First-principles data

formula & symmetry & system & functional & remark & result & lab value \\
\hline
Ti4C2SnPb & P2/m & - & MACE-MPA-0 (machine-learned potential) & - & formation energy -0.7 eV per atom & - \\
GaNbO4 & P1 & P1 order with 65% unlike pairs & optB88-vdW & doubtful: it includes the strain energy of another functional's geometry & formation energy -2.6 eV per atom & - \\
BaAl$_{2}$ZrO$_{6}$ & P4/mmm & - & LAK & - & volume 11 Å³ per atom & - \\
NaAc$_{2}$RuSe$_{6}$ & Fm-3m & - & r2SCAN & not the ground state & formation energy -1.2 eV per atom & - \\
TaVPt$_{2}$Se$_{8}$ & P-1 & - & PBEsol+SOC & - & density of states within about 0.4 eV of the Fermi level 0.496 states/eV per atom; largest spin moment on one atom 1.534 μB; largest orbital moment on one atom, in size 0.041 μB & - \\
Al2TiO5 & Pnnm & +3% biaxial strain in the (010) plane, other dimensions held & PBEsol & - & mean in-plane stress, positive in tension 9.317 GPa & - \\
β-silver aluminate & - & +1.5% strain along the [010] axis, no transverse cell relaxation & PET-MAD-S 1.6+D3(BJ) (machine-learned potential) & - & energy relative to the unstrained cell 1.682 meV/atom; uniaxial stress, positive in tension 2.769 GPa & - \\
Nb2VS4Te2 & P3m1 & - & r2SCAN+D3(BJ) & - & formation energy -0.9 eV per atom & - \\
AuIn$_{3}$Sb$_{2}$Te$_{2}$ & P-4m2 & - & PBEsol & - & shear modulus (Hill average) 17.18 GPa; Young's modulus (Hill average) 45.83 GPa; elastic constant C11 73.34 GPa; elastic constant C12 26.15 GPa; elastic constant C13 38.77 GPa; elastic constant C33 60.13 GPa & - \\
Ag$_{5}$Cu$_{3}$ & Amm2 & uniaxial strain ∥ [010]: +0.8% & r2SCAN & - & volume 15 Å³ per atom & - \\
tungsten trioxide & P-42$_{1}$m & - & CHGNet 0.3.0 (machine-learned potential) & - & volume 14 Å³ per atom & WO3 (P21/c): volume 13.24 Å³/atom (diffraction) \\
C$_{8}$H$_{6}$N$_{2}$O$_{2}$Te$_{4}$ & P-1 & under 1.5 GPa & BEEF-vdW & - & computed band gap 0.0 eV & - \\
ZrSn$_{2}$S$_{2}$Se$_{4}$ & Cm & - & rev-vdW-DF2 & - & formation energy -0.7 eV per atom & - \\
WCoFe$_{6}$ & Fmmm & - & PBEsol+DMFT & - & largest lasting moment of a d shell in the paramagnet 0.693 μB; largest instantaneous moment of a d shell 1.943 μB; mass enhancement of the quasiparticles 1.840 & - \\
Lu$_{3}$Pb$_{7}$ & Cmmm & - & PBEsol & - & volume 27 Å³ per atom & - \\
In$_{2}$Ti$_{2}$O$_{7}$ & C2/m & under biaxial strain of +1% in the (001) plane & vdW-DF & - & computed smallest direct gap 2.749 eV & - \\
CoCu$_{6}$Al & P4/mmm & - & r2SCAN & - & computed band gap 0.0 eV & - \\
Cd$_{3}$HgSeS$_{3}$ & Imm2 & - & HSE03 & - & computed band gap 1.2 eV & - \\
Zn2Pb3SnS6 & P3m1 & - & N12-SX & doubtful: so small a gap may close between the k-points & computed band gap 0.0 eV & - \\
VPbO2 & R-3m & - & LDA & - & formation energy -1.9 eV per atom & - \\
MoRh$_{6}$Ga & P4/mmm & uniaxial strain ∥ [100]: +1.2% & PBEsol & - & volume 14 Å³ per atom & - \\
CrHfF$_{6}$ & I4/mmm & under 9 GPa & PBEsol & - & largest spin moment on one atom 3.654 μB & - \\
UCs$_2$I$_6$ & P-3m1 & - & PBEsol+U & - & largest spin moment on one atom 2.120 μB & - \\
Rb$_{2}$SrCdAs$_{2}$ & P-4m2 & - & vdW-DF3-opt2 & - & volume 33 Å³ per atom & - \\
CsCrSO6 & P312 & - & evGW0@r2SCAN & - & computed band gap 2.2 eV & - \\
HfMnCoSn & F-43m & - & HSE06 & - & bulk modulus 188 GPa & - \\
Ba2CaSb2 & P-3m1 & - & PET-OMat-S (machine-learned potential) & - & elastic constant C44 14.48 GPa; Poisson's ratio (Hill average) 0.364; longitudinal speed of sound in a polycrystal 2.839 km/s; transverse speed of sound in a polycrystal 1.314 km/s; elastic Debye temperature 126.9 K & - \\
Mn2ZrCSi & Cmcm & spins alternating (100) planes & PBEsol & - & density of states within about 0.4 eV of the Fermi level 0.862 states/eV per atom; largest spin moment on one atom 0.000 μB; energy relative to the ferromagnetic start 24.08 meV per Mn atom & - \\
Fe$_{2}$IrRh$_{3}$Pt$_{3}$ & Cm & - & r2SCAN & not the ground state & density of states within about 0.2 eV of the Fermi level 1.032 states/eV per atom; spin polarisation near the Fermi level 0.36 %; largest spin moment on one atom 3.304 μB & - \\
Sr$_{2}$IrPt$_{3}$Al$_{4}$ & P-4m2 & - & r2SCAN+SOC & - & volume 19 Å³ per atom & - \\
rock-salt tin selenide & - & under biaxial strain of +0.75% in the (111) plane & PBEsol & - & volume 26 Å³ per atom & unstrained SnSe (Fm-3m): volume 27.27 Å³/atom (diffraction) \\
PtTaF$_{6}$ & Fm-3m & - & r2SCAN+rVV10 & - & density of states within about 0.2 eV of the Fermi level 1.002 states/eV per atom & - \\